Computed values

When Ag1 Cu1 (amorphous) is measured, the density is 9.75 g/cm³ (metallic glass). Within GGA-PBEsol, Ag1 Cu1 (P3m1) is found to have an a-axis lattice constant of 2.742 Å, a c lattice constant of 8.727 Å, a ρ_calc of 10.02 g/cm^3 and a nearest-neighbor distance averaged over all atoms of 2.591 Å.
Ge6 S1 Se3 Te2 (C2/m) (external pressure of 1.5 GPa) was studied in r²SCAN, where its a-axis lattice constant equals 17.47 Å, its b-axis length equals 4.006 Å, its c lattice constant equals 8.007 Å, its ρ_calc equals 5.854 g/cm^3, its nearest-neighbor distance averaged over all atoms equals 2.767 Å and its minimum first-shell distance around Te equals 2.849 Å.
Within GGA-PBE, ordered Na₀.₈Li₀.₂F (I4/mmm) (-1% equibiaxial strain in (001)) is found to have an a-axis lattice constant of 3.240 Å, a c lattice constant of 22.94 Å, a ρ_calc of 2.674 g/cm^3, a nearest-neighbor distance averaged over all atoms of 2.211 Å, a minimum first-shell distance around Li of 2.122 Å and a d_max from Li to its first coordination shell of 2.291 Å.
When TiO2 (akaogiite, P21/c) at ambient pressure is measured, the density is 4.72 g/cm³. Within GGA-PBEsol, baddeleyite-type TiO2 (P21/c) (at 7.5 GPa) is found to have an a-axis lattice constant of 4.711 Å, a b-axis length of 4.845 Å, a c lattice constant of 4.915 Å, a ρ_calc of 4.796 g/cm^3, a nearest-neighbor distance averaged over all atoms of 1.910 Å and a minimum Ti–neighbor distance d_min of 1.871 Å.
Within GGA-PBE, Ga4 N3 P1 (P3m1) is found to have an a-axis lattice constant of 3.371 Å, a c lattice constant of 11.21 Å, a ρ_calc of 5.299 g/cm^3, a nearest-neighbor distance averaged over all atoms of 2.017 Å, a minimum first-shell distance around P of 2.239 Å and a d_max from P to its first coordination shell of 2.385 Å.
Within GGA-PBEsol, Cd2 Se3 Zn1 (P3m1) (+1.5% equibiaxial strain in (112̄0)) is found to have an a-axis lattice constant of 4.217 Å, a c lattice constant of 21.07 Å, a ρ_calc of 5.479 g/cm^3, a nearest-neighbor distance averaged over all atoms of 2.551 Å, a minimum first-shell distance around Zn of 2.460 Å and a d_max from Zn to its first coordination shell of 2.547 Å.
Co3 Mn1 Ti2 (Pmma) was studied in GGA-PBE, where its a-axis lattice constant equals 4.143 Å, its b-axis length equals 2.971 Å and its c lattice constant equals 12.47 Å.
As measured, BPS4 (I222) has a = 5.25, b = 5.6, c = 9.04 Å (diffraction, on the paper's own axes). As measured, unstrained BPS4 (α, orthorhombic, I222) has a density of 2.12 g/cm³ (calculated from measured lattice parameters, X-ray). BPS₄ (boron thiophosphate) (I222) (+1.2% equibiaxial strain in (001)) was studied in r²SCAN+D3(BJ), where its a-axis lattice constant equals 5.295 Å, its b-axis length equals 5.667 Å, its c lattice constant equals 8.708 Å, its ρ_calc equals 2.161 g/cm^3, its nearest-neighbor distance averaged over all atoms equals 1.956 Å and its minimum first-shell distance around P equals 2.044 Å.
Mo1 S2 Se2 W1 (P3̄m1) ([11̄00] axis strained uniaxially by +0.5%) was studied in r²SCAN+D3(BJ), where its a-axis lattice constant equals 3.245 Å, its c lattice constant equals 25.40 Å, its ρ_calc equals 7.220 g/cm^3, its nearest-neighbor distance averaged over all atoms equals 2.447 Å, its minimum first-shell distance around Mo equals 2.408 Å and its d_max from Mo to its first coordination shell equals 2.523 Å.
As measured, Cu2 Si1 Te4 Zn1 (I-42m) has a = 5.98, c = 11.78 Å (tetragonal) and a density of 5.77 g/cm³ (stannite, 300 K, X-ray). Cu2 Si1 Te4 Zn1 (I4̄2m) was studied in LDA, where its a-axis lattice constant equals 5.867 Å, its c lattice constant equals 11.65 Å, its ρ_calc equals 6.052 g/cm^3 and its nearest-neighbor distance averaged over all atoms equals 2.515 Å.
As measured, ZnSnP2 (I-42d) has a = 5.65, c = 11.3 Å (chalcopyrite, 298 K) and a density of 4.527 g/cm³ (chalcopyrite, X-ray). Within GGA-PBEsol, chalcopyrite zinc tin phosphide is found to have an a-axis lattice constant of 5.623 Å, a c lattice constant of 11.28 Å, a ρ_calc of 4.581 g/cm^3, a nearest-neighbor distance averaged over all atoms of 2.401 Å, a minimum first-shell distance around Sn of 2.518 Å and a d_max from Sn to its first coordination shell of 2.518 Å.
Within GGA-PBE, ordered MgSe₀.₂₅Te₀.₇₅ (P3m1) (+0.5% equibiaxial strain in (0001)) is found to have an a-axis lattice constant of 4.542 Å, a c lattice constant of 14.62 Å, a ρ_calc of 3.555 g/cm^3, a nearest-neighbor distance averaged over all atoms of 2.732 Å, a minimum first-shell distance around Se of 2.589 Å and a d_max from Se to its first coordination shell of 2.700 Å.
Br1 I1 Pb1 (F4̄3m) (external pressure of 4 GPa) was studied in GGA-PBEsol, where its a-axis lattice constant equals 7.306 Å, its ρ_calc equals 7.053 g/cm^3, its nearest-neighbor distance averaged over all atoms equals 3.163 Å and its average Pb-site bond length (8 nearest neighbors) equals 3.163 Å.
Bi5 Sb1 Te6 (P3m1) (+0.75% equibiaxial strain in (0001)) was studied in PBE+D3(BJ), where its a-axis lattice constant equals 4.434 Å, its c lattice constant equals 23.57 Å, its ρ_calc equals 7.997 g/cm^3, its nearest-neighbor distance averaged over all atoms equals 3.092 Å, its minimum first-shell distance around Bi equals 3.066 Å and its d_max from Bi to its first coordination shell equals 3.256 Å.
Within GGA-PBE, Al1 As4 In6 Sb3 (R3m) (-1% equibiaxial strain in (0001)) is found to have an a-axis lattice constant of 4.429 Å, a c lattice constant of 77.15 Å, a ρ_calc of 5.250 g/cm^3, a nearest-neighbor distance averaged over all atoms of 2.691 Å, a minimum first-shell distance around As of 2.667 Å and a d_max from As to its first coordination shell of 2.701 Å.
When unstrained SiO2 (amorphous, fused quartz) is measured, the density is 2.2 g/cm³ (298 K). SiO₂ (silica) (Ima2) (+1% equibiaxial strain in (001)) was studied in GGA-PBEsol, where its a-axis lattice constant equals 9.963 Å, its b-axis length equals 8.701 Å, its c lattice constant equals 5.157 Å, its ρ_calc equals 1.785 g/cm^3, its nearest-neighbor distance averaged over all atoms equals 1.618 Å and its minimum first-shell distance around O equals 1.613 Å.
Within GGA-PBEsol, ScTaO₄ (scandium tantalate) (P4̄m2) (external pressure of 1.5 GPa) is found to have an a-axis lattice constant of 3.477 Å, a c lattice constant of 5.115 Å, a ρ_calc of 7.784 g/cm^3, a nearest-neighbor distance averaged over all atoms of 2.014 Å, a minimum first-shell distance around Ta of 1.979 Å and a d_max from Ta to its first coordination shell of 1.979 Å.
Experimentally, Li2 Mg1 Pb1 (Fm-3m) has a = 6.822 Å (diffraction). Li2 Mg1 Pb1 (Fm3̄m) was studied in GGA-PBEsol, where its a-axis lattice constant equals 6.746 Å, its ρ_calc equals 5.310 g/cm^3 and its nearest-neighbor distance averaged over all atoms equals 2.921 Å.
NaHZnP2O7 (P-1) (-1.5% uniaxial strain along [100]) was studied in GGA-PBE, where its a-axis lattice constant equals 6.490 Å, its b-axis length equals 6.675 Å, its c lattice constant equals 6.905 Å, its ρ_calc equals 3.211 g/cm^3, its nearest-neighbor distance averaged over all atoms equals 1.567 Å and its minimum first-shell distance around Na equals 2.372 Å.
Within GGA-PBEsol, In1 Mo1 S8 Sn1 Y1 (I4̄m2) (external pressure of 4.5 GPa) is found to have an a-axis lattice constant of 8.460 Å, a c lattice constant of 7.766 Å, a ρ_calc of 4.032 g/cm^3, a nearest-neighbor distance averaged over all atoms of 2.321 Å, a minimum first-shell distance around Mo of 2.148 Å and a d_max from Mo to its first coordination shell of 2.148 Å.
Fe3 Pr4 Sb8 (I4̄2m) was studied in GGA-PBE, where its a-axis lattice constant equals 6.246 Å and its c lattice constant equals 19.91 Å.
Within GGA-PBE, ordered Hg₀.₃₇₅Zn₀.₆₂₅S (P3m1) (+3% equibiaxial strain in (0001)) is found to have an a-axis lattice constant of 4.096 Å, a c lattice constant of 25.82 Å, a ρ_calc of 5.244 g/cm^3, a nearest-neighbor distance averaged over all atoms of 2.410 Å, a minimum first-shell distance around Hg of 2.567 Å and a d_max from Hg to its first coordination shell of 2.572 Å.
SnSiO4 (Pmn21) (-1% biaxial strain in the (001) plane) was studied in GGA-PBE, where its a-axis lattice constant equals 2.956 Å, its b-axis length equals 9.093 Å, its c lattice constant equals 4.522 Å, its ρ_calc equals 5.759 g/cm^3, its nearest-neighbor distance averaged over all atoms equals 1.871 Å and its minimum first-shell distance around O equals 1.785 Å.
As measured, Ni2SiO4 (spinel, Fd-3m) has a = 8.044 Å (single crystal, single-crystal X-ray diffraction). As measured, Ni2SiO4 (γ (spinel), Fd-3m) has a density of 5.348 g/cm³ (296 K, X-ray diffraction). Within GGA-PBE, Ni2SiO4 (Fd-3m) (spins ferromagnetic) is found to have an a-axis lattice constant of 8.137 Å, a ρ_calc of 5.165 g/cm^3 and a nearest-neighbor distance averaged over all atoms of 1.796 Å.
Experimentally, unstrained Ga1 Mn1 Ni2 (L21, Fm-3m) has a density of 8.09 g/cm³ (powder, X-ray density from cell 5.835 A, X-ray diffraction). Experimentally, unstrained Ga1 Mn1 Ni2 (cubic austenite, Fm-3m) has a = 5.823 Å. Within GGA-PBEsol, Ga1 Mn1 Ni2 (Fm3̄m) ([111] axis strained uniaxially by +1.5%) is found to have an a-axis lattice constant of 5.730 Å, a ρ_calc of 8.545 g/cm^3, a nearest-neighbor distance averaged over all atoms of 2.471 Å, a minimum first-shell distance around Ni of 2.470 Å, a d_max from Ni to its first coordination shell of 2.515 Å and a strain averaged over the two transverse directions of -0.326 %.
Within GGA-PBE, a freestanding sheet of Mo1 Nb1 S3 Se1 (-1.5% uniaxial strain along the shortest lattice vector) is found to have an a-axis lattice constant of 3.264 Å, a b-axis length of 5.760 Å, a nearest-neighbor distance averaged over all atoms of 2.450 Å, an out-of-plane distance between the outermost atoms of 3.281 Å, a minimum first-shell distance around Nb of 2.452 Å and a d_max from Nb to its first coordination shell of 2.623 Å.
NiAuSn8 (C222) (-1.2% biaxial strain in the (100) plane) was studied in GGA-PBEsol, where its a-axis lattice constant equals 6.457 Å, its b-axis length equals 11.29 Å, its c lattice constant equals 6.351 Å, its ρ_calc equals 8.646 g/cm^3, its nearest-neighbor distance averaged over all atoms equals 2.702 Å and its minimum first-shell distance around Ni equals 2.678 Å.
Measurements on unstrained AgInSe2 (chalcopyrite, I-42d) find a = 6.09, c = 11.67 Å and a density of 5.8 g/cm³. Within GGA-PBEsol, chalcopyrite AgInSe2 (I-42d) (-2% biaxial strain in the (001) plane) is found to have an a-axis lattice constant of 5.940 Å, a c lattice constant of 12.23 Å, a ρ_calc of 5.856 g/cm^3, a nearest-neighbor distance averaged over all atoms of 2.595 Å, a minimum first-shell distance around Ag of 2.593 Å and a d_max from Ag to its first coordination shell of 2.593 Å.
In the lab, BeO (P63mc) shows a density of 3.01 g/cm³ (theoretical density). Within GGA-PBE, BeO (beryllium oxide) (F4̄3m) is found to have an a-axis lattice constant of 3.829 Å, a ρ_calc of 2.960 g/cm^3, a nearest-neighbor distance averaged over all atoms of 1.658 Å, a minimum first-shell distance around O of 1.658 Å and a d_max from O to its first coordination shell of 1.658 Å.
Within GGA-PBEsol, ordered In₀.₅Ga₀.₅Sb (P3m1) ([112̄0] axis strained uniaxially by -1%) is found to have an a-axis lattice constant of 4.453 Å, a c lattice constant of 7.368 Å, a ρ_calc of 5.657 g/cm^3, a nearest-neighbor distance averaged over all atoms of 2.693 Å, a minimum first-shell distance around Sb of 2.656 Å and a d_max from Sb to its first coordination shell of 2.821 Å.
Within GGA-PBE, As1 P1 Pb1 Zn2 (P4mm) is found to have an a-axis lattice constant of 4.149 Å, a c lattice constant of 7.016 Å, a ρ_calc of 6.101 g/cm^3 and a nearest-neighbor distance averaged over all atoms of 2.613 Å.
Within GGA-PBE, Ga3As2Sb (Cm) is found to have an a-axis lattice constant of 21.73 Å, a b-axis length of 4.191 Å, a c lattice constant of 7.251 Å, a ρ_calc of 5.127 g/cm^3, a nearest-neighbor distance averaged over all atoms of 2.527 Å and a conventional-cell β of 109.4 deg.